First-principles data

HSE06 gives Cu3In2AlO6 (copper indium aluminum oxide) [C2/m] (remark: doubtful) a hole eff. mass (directional harmonic avg.) of 4.126 m₀. HSE06 gives LuCuSi (lutetium copper silicide) [P63mc] a D(E) averaged from about 0.2 eV below to about 0.2 eV above EF of 0.116 states/eV per atom, a Voigt–Reuss–Hill shear modulus of 67.50 GPa, an E_Hill of 164.7 GPa, a c11 of 219.9 GPa, a c12 of 64.58 GPa and a c13 of 67.05 GPa. r²SCAN predicts that MgZrZn [P4/nmm] has a lattice parameter a of 3.128 Å, a c-axis lattice parameter of 11.98 Å, a calculated density of 5.122 g/cm³, a mean nearest-neighbour (NN) spacing of 2.855 Å and an average nearest-neighbor distance around Mg (CN = 12) of 3.045 Å. HSE06 predicts that intermetallic Al2ScZn [F-43m] (remark: doubtful: it includes the strain energy of another functional's geometry) has a ΔHf of -0.14 eV/atom. HSE12s gives δ′-Ti2N (remark: without LO-TO splitting) a highest phonon wavenumber at q = 0 (without LO–TO splitting) of 664 1/cm. SevenNet-l3i5 (machine-learned potential) gives intermetallic SrMgAgSn2 [I-4m2] (+3% uniaxial strain along [001]) a strain energy of 2.736 meV per atom and a uniaxial stress (+ tensile, − compressive) of 1.076 GPa. GGA-PBEsol predicts that Cs4TlCl5 (cesium thallium chloride) [I4] (-1.2% uniaxial strain along [100]) has a theoretical band gap Eg of 4.16 eV. r2SCAN+D3(BJ) predicts that HfZrTiTeS5 [P1] has a ΔHf of -1.62 eV/atom. r2SCAN+rVV10 predicts that half-Heusler HfIrSb has a cell volume per atom of 20.7 Å^3/atom. r²SCAN predicts that intermetallic PtPdAg4 [Pmmm] has a lattice parameter a of 2.833 Å, a unit-cell edge length b of 4.079 Å, a c-axis lattice parameter of 8.524 Å, a calculated density of 12.36 g/cm³ and a mean nearest-neighbour (NN) spacing of 2.820 Å. GGA-PBEsol gives ordered Sn0.25Ge0.625Si0.125 [R3m] a lowest q = 0 optical phonon frequency ν_opt (minus sign if imaginary) of 31.87 1/cm. GGA-PBEsol predicts that CsBi2F7 (cesium bismuth fluoride) [Cmmm] (+1.5% uniaxial strain along [001]) has a strain energy of 1.775 meV per atom and a uniaxial stress (+ tensile, − compressive) of 1.940 GPa. r2SCAN+rVV10 gives NiSbSe [Pmn21] (on the lattice of CuSbSe) a theoretical band gap Eg of 0.00 eV. GGA-PBEsol gives intermetallic InCu [P63/mmc] (remark: without LO-TO splitting) a highest phonon wavenumber at q = 0 (without LO–TO splitting) of 252 1/cm. PET-OMat-S (machine-learned potential) predicts that intermetallic WPt [Pmma] has a cell volume per atom of 15.6 Å^3/atom. r2SCAN0 gives ScInS2 (scandium indium sulfide) [R-3m] a cell volume per atom of 22.7 Å^3/atom. In experiments on Sb2S2Se (alloy, Pnma), the band gap is 1.42 eV (film, optical transmission). r2SCAN+rVV10 gives Sb2S2Se [R3m] a theoretical band gap Eg of 0.47 eV. GGA-PBEsol gives antiperovskite Ca3NBi (at 1 GPa) (remark: without LO-TO splitting) a highest phonon wavenumber at q = 0 (without LO–TO splitting) of 309 1/cm. HSE06 gives RbCrF6 (rubidium chromium fluoride) [R-3] (-3.6% biaxial strain in the (0001) plane, other dimensions held) a net spin moment of 0.12 μB/atom. r²SCAN predicts that Pb4GeTe5 [Immm] has an average electron effective mass of 0.13 m₀. LDA predicts that intermetallic WPt2Cu [P4/mmm] (remark: without LO-TO splitting) has a highest phonon wavenumber at q = 0 (without LO–TO splitting) of 231 1/cm. GGA-PBEsol predicts that intermetallic LaCoCu2 [R3m] has a bulk modulus K of 86 GPa. WC gives CaLa2Te3 (calcium lanthanum telluride) [P-3m1] a D(E) averaged from about 0.2 eV below to about 0.2 eV above EF of 0.506 states/eV per atom. GGA-PBEsol gives NaBiSe2 (sodium bismuth selenide) [R-3m] a theoretical Eg^dir of 1.219 eV. GGA-PBEsol predicts that InGa3P3As [R3m] (on the lattice of InGa3P3Sb) has a theoretical band gap Eg of 0.00 eV. SCAN gives intermetallic SrRuNi [Imma] (remark: doubtful: it includes the strain energy of another functional's geometry) a ΔHf of 0.19 eV/atom. r2SCAN+rVV10 gives 2H-WTe2 [P63/mmc] (+1.6% uniaxial strain along [0001], other dimensions held) a lowest q = 0 optical phonon frequency ν_opt (minus sign if imaginary) of 19.16 1/cm. PET-OMat-S (machine-learned potential) gives intermetallic La2RhPd [P4/mmm] a cell volume per atom of 24.0 Å^3/atom. rMS-RPBEl predicts that intermetallic CoPdNi2 [R3m] (+2.4% biaxial strain in the (0001) plane, other dimensions held) has a net spin moment of 0.92 μB/atom. SevenNet-0 (machine-learned potential) predicts that Ca2ScIO6 [R3] (remark: without LO-TO splitting) has a highest phonon wavenumber at q = 0 (without LO–TO splitting) of 637 1/cm. r²SCAN predicts that In2SnTe2S3 [P1] (remark: doubtful: the cell and its end members may not have kept one structure) has an energy relative to the composition-weighted average of In2SnS5 and In2SnTe5 in their P1 forms of 11.63 meV per atom. r2SCAN+D3(BJ) predicts that CsZnSb (cesium zinc antimonide) [F-43m] has a theoretical band gap Eg of 0.00 eV.